r2SCAN+rVV10 gives Zr3IrN (Cmcm) a spectral width of the hyperbolic region of 0.00 eV, a C*_ab of 7, a L* of 77, an a* (+ red, − green) of 0.00, a b* value of 7 and a smallest principal value of ħω_p of 2.88 eV.
DFT (r2SCAN) gives a (0 1 1)-oriented tricalcium uranate surface (P21/c) an E_surf of 1.09 J m-2.
DFT-PBEsol predicts that the (11-20) surface of SrPd6Sn4 (P-6m2) has an E_surf of 1.08 J m-2.
DFT (r2SCAN) gives SrAu2GeSe4 (I222) a formation energy of -0.74 eV/atom.
DFT (r2SCAN) gives Pr2IrZn (P21/m) an atomic volume of 24.8 A^3/atom.
DFT (r2SCAN) predicts that Ni2CrSe4 (C2/m) has a modulus of elasticity in shear of 32 GPa and a Young modulus of 84 GPa.
r2SCAN+DMFT at 600 K with no U on the anions predicts that SrV4O9 (P4/n) has a threshold energy hν for an absorption coefficient of 5 per μm (insulator, DMFT) of 1.8 eV, a solar absorptance α_s of a 200 nm thick film (DMFT) of 36.7 %, an α(633 nm) from DMFT of 5.6 per μm, a reflectivity at 633 nm (DMFT) of 14 % and a paramagnetic-phase gap from DMFT optics of 1.2 eV.
r2SCAN+rVV10 gives a (1 2 0)-oriented betaII-lithium orthovanadate surface an E_surf of 0.68 J m-2.
HSE06, on the structure from r2SCAN+U, of the electrons alone, at long wavelengths predicts that LiV2O5 (Pmn21) has a double refraction of 0.356 and an index of refraction (n) of 2.027.
DFT (r2SCAN) gives Cs3Mo2O7Br (P63/mmc) an atomic volume of 22.9 A^3/atom. In the lab, Cs3Mo2O7Br (P63/mmc) shows a volume of 22.49 Å³/atom (293 K, diffraction).
the spin-polarised Bethe-Salpeter equation (on G0W0's levels from HSE06) gives Na4Ni3Sb2O10 (C2/m) a lowest d–d excitation energy from the Bethe–Salpeter equation of 0.84 eV.
DFT (r2SCAN) predicts that TlCuZrSe3 (Cmcm) has a net magnetic moment μ of 0.00 Bohr magnetons per atom.